Simulation summary

| Compound | Space group | Case | Method | Remark | Computed smallest direct gap [eV] | expt. |
|---|---|---|---|---|---|---|
| tetragonal BInN₂ | P4̄m2 | - | GW (G0W0 from PBE) | - | 1.634 | - |
| tetragonal In₃P₂Sb | I4̄m2 | with the lattice vectors of In₃P₂As | hybrid DFT (HSE06) | - | 1.033 | - |
| rhombohedral MgO₂Zn | R3̄m | +1.6% [11̄00] uniaxial strain | DFT (PBEsol) | - | 2.833 | MgO2Zn (alloy, P63mc): band gap = 4.5 eV (film) |
| trigonal SSeZn₂ | P3m1 | biaxially strained by -1.5% in the (0001) plane, cell otherwise fixed | PBE+D3(BJ) | - | 1.611 | - |
| diamond (C) | - | -0.8% [001] uniaxial strain | DFT (PBE) | - | 5.474 | unstrained C (diamond, Fd-3m): smallest direct gap = 7.12 eV (onset of direct absorption, natural diamond, optical absorption) |
| trigonal AlBNP | P3m1 | - | PW91 | - | 1.366 | - |
| trigonal GeSi₃ | P3m1 | ε_biax = -3% in the (0001) plane | DFT (LDA) | doubtful: the gap is so narrow that the bands may be crossed or inverted | 0.952 | - |
| cubic KO₃Ta | Pm3̄m | - | DFT (PBE) | - | 2.871 | smallest direct gap = 4.15 eV (295 K, spectroscopic ellipsometry) |